{"compound": "Ba2InPO6", "space_group": "P4/mmm", "method": "r²SCAN", "average volume per atom [Å³/atom]": 13}
{"compound": "Cu2InGaO4", "space_group": "P-3m1", "method": "PBE", "C33 [GPa]": 368.3, "C44 [GPa]": 23.12, "Hill-averaged Poisson ratio": 0.355, "longitudinal sound velocity v_l (polycrystalline) [km s⁻¹]": 5.535, "transverse elastic wave velocity in the polycrystal [km s⁻¹]": 2.621, "Debye temperature from elastic constants [K]": 374.8}
{"compound": "rock-salt chromium nitride", "method": "PBE", "remark": "not the ground state", "magnetization M [μB/atom]": 1.2}
{"compound": "Ta3WC4", "space_group": "P2/m", "method": "LDA", "crystallographic density D_x [g/cc]": 15.10, "nearest-neighbor distance averaged over all atoms [Å]": 2.195}
{"compound": "GaAl3N4", "space_group": "Pm", "method": "GW (G₀W₀@PBE)", "computed direct gap E_g,dir [eV]": 5.031, "expt.": "GaAl3N4 (alloy, P63mc): band gap 5.2 eV (film, doped, 295 K, photoluminescence)"}
{"compound": "InAl2As3", "space_group": "P3m1", "system": "uniaxial [0001] strain of +0.8%", "method": "GW (G₀W₀@PBE)", "computed energy band gap [eV]": 1.3}
{"compound": "HfTi2VO8", "space_group": "Cmmm", "system": "under biaxial strain of -1.6% in the (010) plane", "method": "LDA", "average volume per atom [Å³/atom]": 10}
{"compound": "Pt2Bi3Sb", "space_group": "P21", "method": "revTPSS", "electronic density of states near the Fermi level (within about 0.4 eV) [states/eV per atom]": 0.326}
{"compound": "Cd3ZnS4", "space_group": "Pm", "system": "under biaxial strain of +1% in the (001) plane", "method": "PBEsol", "average electron effective mass [m0]": 0.12}
{"compound": "LuFe4Al8", "space_group": "I4/mmm", "method": "PBE", "maximum site-projected spin moment [μ_B]": 1.430, "expt.": "ordered moment 1.3 μB (for Fe)"}
{"compound": "MnSe (manganese selenide)", "space_group": "R-3m", "system": "(0001) plane strained biaxially by +2%, remaining dimensions unchanged", "method": "PBEsol+U", "maximum site-projected spin moment [μ_B]": 4.512}
{"compound": "GaAl2BN4", "space_group": "P3m1", "method": "rev-vdW-DF2", "formation energy [eV per atom]": -0.4}
{"compound": "PtRh3CuAl3", "space_group": "P4mm", "method": "PBE", "crystallographic density D_x [g/cc]": 9.877, "nearest-neighbor distance averaged over all atoms [Å]": 2.577, "lattice constant a [Å]": 3.014, "c [Å]": 12.00, "Rh-site bond length averaged over the 14 nearest neighbours [Å]": 2.775}
{"compound": "CuO (cupric oxide)", "space_group": "P42/mmc", "method": "PBE", "electronic density of states near the Fermi level (within about 0.2 eV) [states/eV per atom]": 0.555, "Fermi velocity averaged over the Fermi surface [10⁵ m/s]": 2.986}
{"compound": "SnCdO2", "space_group": "P4/nmm", "system": "cell parameters taken from SnGeO2", "method": "rev-vdW-DF2", "electronic density of states near the Fermi level (within about 0.2 eV) [states/eV per atom]": 0.583}
{"compound": "PdNi", "space_group": "R-3m", "method": "rSCAN", "magnetization M [μB/atom]": 0.6}